CaAl2S4 (Fddd): calculated and measured properties

Band gap. Calculations give 3.88 eV with r²SCAN, 4.58 eV with HSE and 4.53 eV with r²SCANh. Measurements give 4.83 eV (optical gap, at 13 K, by optical absorption, on a single crystal).